Simulation summary

Compound; Space group; System; experimental value; Functional; Remark; Result
perovskite CaNbO₃(210) surface; -; -; -; r2SCAN; -; surface energy 1.4 J/m²
simple cubic arsenic; -; -; -; Meep, on r²SCAN+rVV10; -; "wire-grid extinction ratio at 248 nm 10.6 dB; wire-grid transmittance at 248 nm 42 %"
N₂Ra₃Sb₂Sr₃; P6₃/mmc; -; -; a photodiode's simulation (drift-diffusion, with HSE06's gap and carriers and r²SCAN+rVV10's spectrum); -; "bandwidth-efficiency product 0.00 GHz; quantum efficiency at 980 nm 0.00 %"
MgNiAl3; P4/mmm; start: PBEsol; -; G0W0@PBEsol; -; "lifetime of electrons at 2 eV by G0W0 from PBEsol 10.4 fs; inelastic mean free path of electrons at 2 eV by G0W0 from PBEsol 10.1 nm; lifetime of holes at 2 eV by G0W0 from PBEsol 6.5 fs; inelastic mean free path of holes at 2 eV by G0W0 from PBEsol 1.5 nm; inelastic mean free path of electrons at 5 eV by G0W0 from PBEsol 2.7 nm"
gallium antimonide(001) surface; I4/mmm; -; -; r2SCAN; -; surface energy 0.2 J/m²
Zr6MnZn5; P4/mmm; -; -; r2SCAN; the magnetic order is undecided; net magnetic moment 0.0 μB per atom
CuHgInTe₃; C222₁; -; -; r2SCAN; -; formation energy -0.3 eV per atom
manganochromite (manganese chromite); -; -; saturation moment per atom 0.171 μB (spinel); r²SCAN+U; -; "largest atomic moment 4.02 μB; magnetisation 0.15 T; lead of parallel spins over the best other order -25 meV per magnetic atom"
strontium oxide; Pm-3m; -; SrO (Fm-3m): formation enthalpy -592 kJ/mol (298 K, Kubaschewski thermochemical tables); PBE0; -; formation energy -2.4 eV per atom
Y5Re2O12; C2/m; -; -; r2SCAN; the magnetic order is undecided; "largest atomic moment 0.47 μB; magnetisation 0.00 T; lead of parallel spins over the best other order 0.0 meV per magnetic atom"
GaIS; I4₁/a; -; -; r2SCAN; -; electronic permittivity 4.61
Ca₄MnO₅; C2/m; temperature: 300; -; Boltzmann equation in the hybrid HSE06; -; "mean width of the phonons, as a share of their frequency, in HSE06 at 300 K 4.8 %; share of the lattice thermal conductivity that is tunnelling between modes at 300 K by the Boltzmann equation in HSE06 13.30 %"